Calculated properties

- Fe1 Ni1 (#187), (11-20) surface, 4.9 Å film: DFT (PBEsol) (remark: doubtful) spin polarization near the Fermi level -75.15 %
- HfTiGe2O8 (Immm): DFT (PBEsol) average nearest-neighbor distance around Ti (CN = 6) 1.964 angstrom
- Ge1 N4 Si2 (#122): HSE06@PBE calculated band gap Eg 4.83 eV
- Al3 As2 Ga1 P1 Sb1 (#6), Ga-site Mg, 1 in 4: DFT (PBEsol) length of lattice vector a 7.106 angstrom, b 3.979 angstrom, cell length c 7.139 angstrom, average distance from the impurity site to the 4 nearest atoms 2.612 angstrom, change in average atomic volume 0.499 %
- Ni1 Pt1 Si2 (#26), neutral Ni vacancy, 32-atom cell: DFT (PBEsol) density of electronic states g(E) within roughly 0.4 eV on either side of the Fermi level 0.268 states/eV per atom
- B2 IrAl (#221), (1 1 0) surface, 4.2 Å film: DFT (PBEsol) mean nearest-neighbour distance 2.583 angstrom, vertical distance between the film's topmost and bottommost nuclei 2.232 angstrom, closest atom–atom distance 2.583 angstrom
- Be1 S2 Te1 Zn2 (#44): DFT (PBE) atomic volume 20.9 A^3/atom
- Ag1 Mg1 Sb1 (#216), (1 1 0) surface, 6.9 Å film: DFT (PBEsol) E_vac − EF 4.37 eV
- Al1 As1 Ga3 P3 (#8), (0 1 0) surface, 5.9 Å film: DFT (PBE) electron affinity 4.91 eV
- C1 Nb2, (10-10) surface slab, about 11 Å thick, with Ta for the outermost Nb: DFT (PBE) E_vac − EF 3.64 eV
- Al4 As3 In2 P3 (#8): DFT (PBEsol) electron band mass 0.33 m0
- SrAuSi3 (I4mm), (100) surface, 8.9 Å film: r2SCAN meta-GGA E_vac − EF 3.80 eV
- ordered Ta0.5Nb0.5C (#123), (1 1 0) surface, 6.6 Å film: PW91 (remark: doubtful: it includes the strain energy of another functional's geometry) specific surface energy 1.58 J/m²
- Co1 Ni1 Si3 V1 (#160), neutral Si-on-Co antisite (next to 7 Si and 1 V), 36-atom cell, from the pure elements: r2SCAN meta-GGA formation energy E_f 2.71 eV
- Ti3CN2 (P-3m1), neutral B interstitial, 24-atom cell, from the pure elements: r2SCAN meta-GGA (remark: doubtful: it includes the strain energy of another functional's geometry) formation energy E_f 3.64 eV
- Ge1 Sb2 Se4 (#166), (10-11) surface, 10.6 Å film: DFT (PBE) mean nearest-neighbour distance 2.664 angstrom, vertical distance between the film's topmost and bottommost nuclei 10.56 angstrom, closest atom–atom distance 2.472 angstrom
- ZrWSe2Te2 (P3m1), Sb substituting for Zr, 1 in 4: rev-vdW-DF2 substitution energy E_sub 3.29 eV
- Pt1 Sn4 (#68), (0 0 1) surface, 12.8 Å film: rev-vdW-DF2 E_vac − EF 4.43 eV [measured: Pt1 Sn4 (orthorhombic Pt1 Sn4, Ccce): work function = 4.7 eV (film, (010) face, photoemission secondary electron cut-off)]
- Cs3Sb2I9 (P-3m1): LAK (remark: doubtful: it includes the strain energy of another functional's geometry) ΔEf -1.19 eV atom⁻¹
- Ge3Si7 (P1): LAK calculated largest energy gap near the Fermi level 1.085 eV, calculated gap between the highest occupied and lowest unoccupied levels 1.085 eV [measured: Si0.7Ge0.3 (alloy, amorphous): optical gap = 1.5 eV (film, hydrogenated (a-SiGe:H), Tauc plot)]
- ordered Ga0.5Al0.5N (#156), neutral native Al interstitial, 36-atom cell: DFT (PBE) total magnetization of the cell 1 μB, maximum local spin moment 0.212 μB
- chalcopyrite CuAlS2 (I-42d), (110) surface, 5.7 Å film: DFT (PBEsol) (remark: doubtful: it includes the strain energy of another functional's geometry) specific surface energy 0.57 J/m²
- Al1 Cu1 (#166), (11-20) surface, 5.5 Å film: DFT (PBEsol) mean nearest-neighbour distance 2.477 angstrom, vertical distance between the film's topmost and bottommost nuclei 4.050 angstrom, closest atom–atom distance 2.438 angstrom
- Al2 As2 Ga1 P1 (#156), (11-20) surface, 7.9 Å film: rev-vdW-DF2 ionisation energy 5.49 eV